Formula  Space group  Case  Functional  Result  experimental value
C14H24N2NiO15P4  C2/c  +1% biaxial strain parallel to (001)  r2SCAN+rVV10  cell parameter a 18.80 Å; b lattice parameter 17.56 Å; cell parameter along the c axis 7.140 Å; density ρ 1.927 g cm⁻³; average nearest-neighbor distance ⟨d_NN⟩ 1.171 Å; minimum distance from N to its nearest neighbors 1.332 Å  -
AgSn2Sb  R-3m  -1% biaxial strain parallel to (0001)  r2SCAN  cell parameter a 4.196 Å; cell parameter along the c axis 20.56 Å; density ρ 7.424 g cm⁻³; average nearest-neighbor distance ⟨d_NN⟩ 2.932 Å; minimum distance from Ag to its nearest neighbors 2.894 Å; maximum first-shell Ag–neighbour separation r_max 2.894 Å  -
Ga5AlN3P3  Cm  -  PBEsol  cell parameter a 11.51 Å; b lattice parameter 3.528 Å; cell parameter along the c axis 9.851 Å; density ρ 4.652 g cm⁻³; average nearest-neighbor distance ⟨d_NN⟩ 2.071 Å; β angle of the conventional unit cell 114.3 degrees  -
HfPd7  Fm-3m  -  r2SCAN  cell parameter a 7.898 Å; density ρ 12.45 g cm⁻³; average nearest-neighbor distance ⟨d_NN⟩ 2.792 Å; minimum distance from Hf to its nearest neighbors 2.792 Å; maximum first-shell Hf–neighbour separation r_max 2.792 Å  -
Cu3Au-type VPt3  -  at a pressure of 3 GPa  PBEsol  cell parameter a 3.855 Å; density ρ 18.45 g cm⁻³; average nearest-neighbor distance ⟨d_NN⟩ 2.726 Å; minimum distance from V to its nearest neighbors 2.726 Å; maximum first-shell V–neighbour separation r_max 2.726 Å; volume change -1.056 %  VPt3 (Pm-3m) at ambient pressure: a = 3.87 Å (diffraction)
Pd2AuAgSn4  P-3m1  +1% uniaxial deformation along [0001]  r2SCAN  cell parameter a 4.168 Å; cell parameter along the c axis 11.43 Å; density ρ 9.587 g cm⁻³; average nearest-neighbor distance ⟨d_NN⟩ 2.766 Å; minimum distance from Sn to its nearest neighbors 2.729 Å; maximum first-shell Sn–neighbour separation r_max 2.871 Å  -
Ag8Ni  I4/mmm  -1.5% biaxial strain parallel to (001)  r2SCAN  cell parameter a 8.483 Å; cell parameter along the c axis 4.103 Å; density ρ 10.37 g cm⁻³; average nearest-neighbor distance ⟨d_NN⟩ 2.769 Å; minimum distance from Ag to its nearest neighbors 2.756 Å; maximum first-shell Ag–neighbour separation r_max 2.936 Å  -
C8H10  P21/c  at a pressure of 3 GPa  HSE06+D3  cell parameter a 5.173 Å; b lattice parameter 13.53 Å; cell parameter along the c axis 8.404 Å; density ρ 1.340 g cm⁻³; average nearest-neighbor distance ⟨d_NN⟩ 1.101 Å; minimum distance from H to its nearest neighbors 1.078 Å  C8H10 (P21/c): a = 5.614, b = 14.97 Å (160 K, X-ray diffraction, on the paper's own axes)
HgZnSeTe  Pmn21  -  r2SCAN  cell parameter a 4.299 Å; b lattice parameter 8.750 Å; cell parameter along the c axis 6.075 Å; density ρ 6.868 g cm⁻³; average nearest-neighbor distance ⟨d_NN⟩ 2.570 Å  -
Ta2MoOs  Fm-3m  -  r2SCAN  cell parameter a 6.384 Å; density ρ 16.55 g cm⁻³; average nearest-neighbor distance ⟨d_NN⟩ 2.764 Å; minimum distance from Os to its nearest neighbors 2.764 Å; maximum first-shell Os–neighbour separation r_max 2.764 Å  -
GaSF  Amm2  -  HSE06+D3  cell parameter a 3.578 Å; b lattice parameter 5.973 Å; cell parameter along the c axis 5.793 Å; density ρ 3.240 g cm⁻³; average nearest-neighbor distance ⟨d_NN⟩ 1.898 Å  -
Eu3Fe2C6  P63/m  -  PBE+U  cell parameter a 8.175 Å; cell parameter along the c axis 5.272 Å  -
MgZn2O3  P-3m1  -0.8% biaxial strain in the (0001) plane  HSE06  cell parameter a 2.986 Å; cell parameter along the c axis 14.83 Å; density ρ 5.888 g cm⁻³; average nearest-neighbor distance ⟨d_NN⟩ 2.116 Å; minimum distance from Zn to its nearest neighbors 2.130 Å; maximum first-shell Zn–neighbour separation r_max 2.138 Å  -
Pb4CdS3Se2  I4/mmm  +2.4% uniaxial deformation along [001]  HSE06  cell parameter a 4.260 Å; cell parameter along the c axis 30.35 Å; density ρ 7.209 g cm⁻³; average nearest-neighbor distance ⟨d_NN⟩ 2.748 Å; minimum distance from Se to its nearest neighbors 2.690 Å; maximum first-shell Se–neighbour separation r_max 3.493 Å  -
Zr2IrCo  R-3m  -  r2SCAN  cell parameter a 4.607 Å; cell parameter along the c axis 11.30 Å; density ρ 10.40 g cm⁻³; average nearest-neighbor distance ⟨d_NN⟩ 2.821 Å  -
Mn2CrGeS6  R3  +3% uniaxial deformation along [0001]  PBEsol  cell parameter a 5.825 Å; cell parameter along the c axis 16.15 Å; density ρ 4.482 g cm⁻³; average nearest-neighbor distance ⟨d_NN⟩ 2.280 Å; minimum distance from Ge to its nearest neighbors 2.397 Å; maximum first-shell Ge–neighbour separation r_max 2.476 Å  -
TaRuCo  P63/mmc  -  r2SCAN  cell parameter a 4.228 Å; cell parameter along the c axis 5.289 Å; density ρ 13.83 g cm⁻³; average nearest-neighbor distance ⟨d_NN⟩ 2.509 Å  -
Zr4Pd4In2BiSb  I-4  -  HSE06  cell parameter a 6.359 Å; cell parameter along the c axis 12.78 Å; density ρ 8.681 g cm⁻³; average nearest-neighbor distance ⟨d_NN⟩ 2.732 Å; minimum distance from Bi to its nearest neighbors 2.777 Å; maximum first-shell Bi–neighbour separation r_max 2.777 Å  -
SbSe2  C2/m  input structure in space group C2/m  r2SCAN+D3(BJ)  cell parameter a 16.30 Å; b lattice parameter 4.055 Å; cell parameter along the c axis 12.18 Å; density ρ 5.666 g cm⁻³; average nearest-neighbor distance ⟨d_NN⟩ 2.523 Å; β angle of the conventional unit cell 125.5 degrees  -
Al6N3P2As  Pmm2  at a pressure of 4 GPa  r2SCAN  cell parameter a 3.080 Å; b lattice parameter 4.696 Å; cell parameter along the c axis 9.977 Å; density ρ 3.921 g cm⁻³; average nearest-neighbor distance ⟨d_NN⟩ 2.126 Å; minimum distance from Al to its nearest neighbors 1.956 Å  -
BaAg2IrF8  P2/m  +4.5% biaxial strain parallel to (100)  r2SCAN  cell parameter a 4.263 Å; b lattice parameter 8.036 Å; cell parameter along the c axis 5.725 Å; density ρ 5.973 g cm⁻³; average nearest-neighbor distance ⟨d_NN⟩ 2.176 Å; minimum distance from F to its nearest neighbors 1.939 Å  -
In3Ga2P2As3  Cm  -  PBEsol  cell parameter a 13.66 Å; b lattice parameter 4.115 Å; cell parameter along the c axis 10.10 Å; density ρ 5.172 g cm⁻³; average nearest-neighbor distance ⟨d_NN⟩ 2.471 Å; β angle of the conventional unit cell 119.4 degrees  -
Hg4ZnSeTe4  R3m  -1% uniaxial deformation along [0001]  r2SCAN  cell parameter a 4.546 Å; cell parameter along the c axis 55.00 Å; density ρ 7.373 g cm⁻³; average nearest-neighbor distance ⟨d_NN⟩ 2.732 Å; minimum distance from Hg to its nearest neighbors 2.666 Å; maximum first-shell Hg–neighbour separation r_max 2.834 Å  -
Fe5SbAs3  Imm2  -  PBEsol  cell parameter a 3.727 Å; b lattice parameter 9.733 Å; cell parameter along the c axis 6.864 Å; density ρ 8.346 g cm⁻³; average nearest-neighbor distance ⟨d_NN⟩ 2.382 Å; minimum distance from Sb to its nearest neighbors 2.489 Å  -